Compound & Symmetry & Functional & Remark & Calculated band gap [eV] & experimental value \\
\hline
Ba2ScZrO6 & Fm-3m, no. 225 & hybrid DFT (HSE06) & - & 0.00 & - \\
europium(II) carbodiimide & Pnma, no. 62 & hybrid DFT (HSE06) & - & 2.33 & - \\
TlCoFe2Br8 & P1 & hybrid DFT (HSE06) & - & 1.59 & - \\
C14H15ClN2 & P21, no. 4 & hybrid DFT (HSE06) & - & 4.31 & - \\
Zn4As2Se & Cmcm, no. 63 & hybrid DFT (HSE06) & - & 1.12 & - \\
La3ONTe2 & Pnma, no. 62 & r²SCAN+rVV10 & - & 1.69 & - \\
Gd5O4(TeO3)2Br3 & C2/m & hybrid DFT (HSE06) & - & 4.59 & - \\
YCuSe2 & P3m1 & DFT (r2SCAN) & - & 1.36 & - \\
Mg8Pd2Zn & C2/m, no. 12 & DFT (r2SCAN) & - & 0.00 & - \\
ScHf3Zr6 & C2/m & DFT (r2SCAN) & - & 0.00 & - \\
Ba5PbP2 & I4/mcm, no. 140 & hybrid DFT (HSE06) & - & 0.17 & - \\
SrAgSb & P63/mmc, no. 194 & hybrid DFT (HSE06) & - & 0.44 & - \\
CuZn(SO4)2 & P21/c & hybrid DFT (HSE06) & - & 3.92 & - \\
gold diantimonide & Pnnm, no. 58 & r²SCAN+rVV10 & - & 0.00 & AuSb2 (Pa-3): band gap 0 eV (a metal, no gap) \\
FeTaTe2 & P21/c, no. 14 & r²SCAN+rVV10 & - & 0.00 & - \\
RhPd2Sn4 & C2/m, no. 12 & DFT (r2SCAN) & - & 0.00 & - \\
HoAuSn & F-43m, no. 216 & hybrid DFT (HSE06) & 4f levels left out & 0.20 & - \\
Cs2Rb2CdP2 & R-3m & r²SCAN+rVV10 & - & 0.90 & - \\
Hf4NbN5 & I4/m, no. 87 & hybrid DFT (HSE06) & - & 0.00 & - \\
C10H9FN2O4 & P-1, no. 2 & hybrid DFT (HSE06) & - & 3.34 & - \\
TlVHCl6 & P1, no. 1 & hybrid DFT (HSE06) & - & 2.34 & - \\
La2Ni7 & P63/mmc & DFT (r2SCAN) & - & 0.00 & - \\
SrAg(SO4)2 & P-1 & hybrid DFT (HSE06) & - & 2.10 & - \\
K2NaCuF6 & Fm-3m, no. 225 & hybrid DFT (HSE06) & - & 4.17 & - \\
La3Bi2Sb & Immm, no. 71 & r²SCAN+rVV10 & - & 0.00 & - \\
MnRhPd6 & C2/m, no. 12 & DFT (r2SCAN) & - & 0.00 & - \\
Sr5Nb4O15 & P-3m1, no. 164 & hybrid DFT (HSE06) & - & 4.06 & Sr5Nb4O15 (P-3c1): optical gap 4.04 eV (at an unstated temperature, from the onset of diffuse reflectance, on a powder) \\
Ca2ZnSbP & P21/m & r²SCAN+rVV10 & - & 0.60 & - \\
La3Zr7Ir4 & C2/m, no. 12 & DFT (r2SCAN) & - & 0.00 & - \\
MgHgBr4 & R-3m, no. 166 & r²SCAN+rVV10 & - & 2.58 & - \\
Sr7ZrSi6O21 & R-3, no. 148 & hybrid DFT (HSE06) & - & 6.21 & - \\
Li4GaIrO6 & C2, no. 5 & hybrid DFT (HSE06) & - & 1.41 & - \\